* monoclinic Pb6S5Se(100) surface (C2/m), thickness t = 12.6 Å: GGA-PBE calculated minimum vertical band gap 0.981 eV
* α-NaAlO2 (R-3m), (11-20) surface, 8.6 Å film: r²SCAN calculated minimum vertical band gap 3.784 eV
* potassium bismuth sulfide, (11-20) film, approximately 10 Å thick, with Ag on the outermost K sites: HSE06@PBE calculated minimum vertical band gap 1.464 eV
* SnSiO4 (P-421m), (100) surface, 9.1 Å film: r²SCAN calculated minimum vertical band gap 2.750 eV
* trigonal ZrAsBr (P3m1): HSEsol calculated minimum vertical band gap 2.276 eV
* rhombohedral BiSbSe2Te (R3m), sheet, 1-layer slab: PBE+D3(BJ) calculated minimum vertical band gap 1.238 eV [observed: bulk BiSbSe2Te (alloy, R-3m): band gap 0.16 eV (300 K, onset of infrared transmittance)]
* rutile TiO2 (P42/mnm), (100) surface, 6.9 Å film: rSCAN calculated minimum vertical band gap 2.487 eV [observed: bulk TiO2 (rutile, P42/mnm): smallest direct gap 3.2 eV]
* corundum-type indium oxide: PBE+D3 calculated minimum vertical band gap 0.941 eV [observed: In2O3 (cubic, Ia-3): band gap 2.8 eV (direct)]
* La3SiI5 (P-1): HSE calculated minimum vertical band gap 0.918 eV
* orthorhombic lead selenide (Cmcm), sheet, number of layers: 2: PBE0@PBE calculated minimum vertical band gap 2.210 eV [observed: bulk PbSe (rocksalt, Fm-3m): smallest direct gap 0.29 eV (300 K)]
* SnSSe (P3m1), sheet, 4 layers: PBE+D3(BJ) calculated minimum vertical band gap 1.012 eV
* trigonal ordered Cd0.5Hg0.5Te (P3m1): rSCAN calculated minimum vertical band gap 0.161 eV
* trigonal ordered Sn0.75Ge0.25Se2 (P-3m1), sheet, number of layers: 2: LDA calculated minimum vertical band gap 0.334 eV
* zinc-blende scandium nitride: HSE calculated minimum vertical band gap 3.655 eV [observed: ScN (rock-salt, Fm-3m): smallest direct gap 2.1 eV]
* InGaPAs, (11-20) film, ca. 8 Å thick, in the ordered crystal's own setting: GGA-PBE calculated minimum vertical band gap 1.483 eV
* rutile-type zirconia(001) surface (P42/mnm), thickness t = 4.8 Å: r²SCAN calculated minimum vertical band gap 3.022 eV [observed: bulk ZrO2 (monoclinic, P21/c): smallest direct gap 5.3 eV (electron energy loss spectroscopy)]
* 2H-silicon carbide(11-20) surface, 9.3 Å slab, dangling bonds saturated with H: GGA-PBE calculated minimum vertical band gap 2.869 eV [observed: bulk SiC (3C, F-43m): smallest direct gap 6.0 eV (298 K)]
* trigonal CdHgZnS3(11-20) surface (P3m1), thickness t = 6.1 Å: HSE06@PBE calculated minimum vertical band gap 2.460 eV
* rock-salt lithium fluoride(110) surface, thickness t = 9.9 Å: GGA-PBE calculated minimum vertical band gap 6.099 eV [observed: bulk LiF (Fm-3m): band gap 13.6 eV (direct, at zone centre)]
* MgCdZnO3 (Cm), (010) surface, 8.3 Å film: GGA-PBEsol calculated minimum vertical band gap 1.383 eV
* TeO2 (P43212), (100) surface, 9.6 Å film: HSE calculated minimum vertical band gap 3.935 eV [observed: bulk TeO2 (alpha-TeO2 (paratellurite), P41212): smallest direct gap 3.79 eV (powder, diffuse reflectance spectroscopy)]
* SbAsO4 (P21/m), sheet, 1 layer: HSE06@PBE calculated minimum vertical band gap 5.149 eV
* rhombohedral MoSeTe (R3m), sheet, number of layers: 2: LDA calculated minimum vertical band gap 0.878 eV
* Mg2ZnO3 (Immm), (001) surface, 4.5 Å film: HSE06@PBE calculated minimum vertical band gap 2.015 eV